First-principles data

Compound, Space group, Case, measured, Method, Remark, Result
Bi2WO6, Aea2, +0.8% uniaxial strain along [001], unstrained Bi2WO6 (Pca21): volume = 13.55 Å³/atom (diffraction), GGA-PBEsol, -, mean atomic volume 13.8 Å3/atom
hexagonal close-packed Ni, -, (0001) in-plane biaxial strain of +3%, unstrained Ni (Fm-3m): volume = 10.94 Å³/atom (diffraction), GGA-PBEsol, -, mean atomic volume 10.8 Å3/atom
InP, P-6m2, -, "InP (phase not stated): band gap = 1.35 eV (direct, unstrained)", RPBE, -, computed band-gap energy 0.00 eV
InAl2N3, Cmc21, +2% biaxial strain in the (001) plane, -, GGA-PBE, -, harmonic mean of the directional hole effective masses 0.555 m0; strain energy 10.47 meV atom⁻¹; mean in-plane stress (negative in compression) 6.793 GPa
GaB2N3, Cmcm, -, -, r²SCAN+rVV10, -, computed min. direct gap 3.051 eV
MgGeSb2, Pna2_1, (001) in-plane biaxial strain of +1%, -, GGA-PBEsol, -, mean atomic volume 31.6 Å3/atom
FeAs2, Pnnm, -, "density = 7.4 g/cm³ (loellingite), a = 5.301, b = 5.986, c = 2.882 Å (diffraction, on the paper's own axes)", GGA-PBE, -, density 7.442 g/cm^3; ⟨dNN⟩ 2.362 Å; cell parameter a 5.309 Å; cell length b 5.992 Å; c lattice constant 2.886 Å; average Fe-site bond length (6 nearest neighbors) 2.376 Å
fcc Ca, -, "ε_[001] = -2%, uniaxial", "unstrained Ca (Fm-3m): volume = 43.93 Å³/atom (298 K, diffraction)", r2SCAN meta-GGA, -, mean atomic volume 43.0 Å3/atom
BaSrTi2O6, P4/mmm, (100) in-plane biaxial strain of -0.75%, -, rigid-ion Morse (force field), -, mean atomic volume 12.4 Å3/atom
Sn2NTe, Pmm2, -, -, DFT-LDA, -, density of states within about 0.2 eV of the Fermi energy 0.394 states/eV per atom
Hf2TiC3, P-3m1, -, -, GGA-PBEsol, doubtful: it includes the strain energy of another functional's geometry, heat of formation -0.92 eV atom⁻¹
WCrO4, Cmmm, "ε_[001] = +0.5%, uniaxial", -, GGA-PBE, -, total magnetic moment per atom 0.00 μB per atom